We ran r²SCAN on IrAl3 intermetallic in R-3m (under uniaxial strain of -0.8% in the [1-100] direction) and found that its electronic density of states near the Fermi level (within about 0.2 eV) is 0.365 states/eV per atom, its ΔE vs. the undeformed cell is 0.611 meV atom⁻¹ and its σ (uniaxial, tension positive) is -1.699 GPa. We ran PBEsol on CsCl-type MgPd and found that its ρ is 6.994 g/cm³, its average nearest-neighbor distance is 2.722 Å, its a is 3.143 Å and its Pd-site bond length averaged over the 8 nearest neighbours is 2.722 Å. In the lab, it shows a = 3.12 Å (B2). When indium manganese oxide (InMnO3) in Pnma is calculated with PET-OMat-S (machine-learned potential), the lowest Γ-point phonon frequency excluding acoustic modes (imaginary reported as negative) is -96.35 1/cm. We ran LDA on yttrium copper telluride (YCuTe2) in P3m1 ((10-10) biaxial strain, ε = -1.2%) and found that its ΔE vs. the undeformed cell is 2.592 meV atom⁻¹ and its mean biaxial stress (tension positive) is -1.313 GPa. We ran r²SCAN on MgVB3O7 in Cmme and found that its maximum local spin moment is 1.860 μB. We ran MACE-MPA-0 (machine-learned potential) on zirconium vanadium nitride (ZrV2N3) in Immm and found that its lowest Γ-point phonon frequency excluding acoustic modes (imaginary reported as negative) is -93.55 1/cm. We ran MACE-MPA-0 (machine-learned potential) on scandium lutetium sulfide (ScLuS3) in R-3c and found that its mean atomic volume is 23.5 Å3/atom. When titanium molybdenum tin sulfide (TiMo2SnS8) in C2/m is calculated with GFN1-xTB (tight binding) (remark: doubtful: it relaxed to a cell whose proportions differ from the given one's by over 8%), the electronic density of states near the Fermi level (within about 0.4 eV) is 0.667 states/eV per atom. We ran PBE on tantalum niobium carbide (Ta3NbC4) in P-6m2 and found that its E_form is -0.48 eV/atom. When HfZrGe2O8 in Pmm2 is calculated with PBE+D3(BJ), the E_form is -2.41 eV/atom. We ran PBE on PdMnO2 in P4/mmm and found that its mean atomic volume is 11.3 Å3/atom. We ran PET-OMat-S (machine-learned potential) on Nb2Si3C5 in R3m and found that its E_form is 0.00 eV/atom. When wurtzite CdS in P63mc is calculated with PET-OMat-S (machine-learned potential), the mean atomic volume is 26.2 Å3/atom. Experimentally, it has a volume of 25.12 Å³/atom (diffraction). We ran SCAN on Ru2PdNiSi8 in P2/m and found that its electronic density of states near the Fermi level (within about 0.4 eV) is 0.341 states/eV per atom. When Al2SeS in R3m is calculated with LDA, the elastic stiffness c13 is 12.85 GPa, the elastic stiffness c33 is 40.48 GPa and the elastic stiffness c44 is 11.25 GPa. When calcium zinc oxide (CaZn3O4) in Amm2 ((010) biaxial strain, ε = -1%) is calculated with MACE-MPA-0+D3(BJ) (machine-learned potential), the ΔE vs. the undeformed cell is 1.499 meV atom⁻¹ and the mean biaxial stress (tension positive) is -1.731 GPa. We ran PET-OMat-S+D3(BJ) (machine-learned potential) on ZrTiCo2Bi2 intermetallic in P-4m2 and found that its bulk modulus B0 is 132 GPa. When Ti2Ni2GeSi in P21/m ((010) biaxial strain, ε = -0.5%) is calculated with PBEsol (remark: doubtful: the average over energy may be far from the value at the Fermi level itself, and can even change the other way), the electronic density of states near the Fermi level (within about 0.4 eV) is 0.540 states/eV per atom. When HfZrN2 in C2/m (R-3m order) is calculated with SevenNet-l3i5 (machine-learned potential), the mean atomic volume is 12.0 Å3/atom. We ran PBE on La2ScAlO6 in P4/mmm (at 3 GPa) and found that its ΔV/V is -1.678 %. When BePbSSe in P3m1 is calculated with PBEsol, the CBM effective mass is 0.42 m0. We ran r²SCAN on CaSrO4 in I422 (+3% uniaxial strain along [001]) and found that its lowest Γ-point phonon frequency excluding acoustic modes (imaginary reported as negative) is 164.6 1/cm. We ran HSE06@PBE on lutetium gallium aluminum oxide (LuGa2AlO6) in Cm (remark: doubtful: the pseudopotential, basis or grid may have caused an error) and found that its calculated band gap is 4.71 eV. We ran PET-OMat-S+D3(BJ) (machine-learned potential) on TiSn2S3Se3 in P3m1 ((0001) biaxial strain, ε = +0.8%) and found that its ΔE vs. the undeformed cell is 1.252 meV atom⁻¹ and its mean biaxial stress (tension positive) is 1.131 GPa.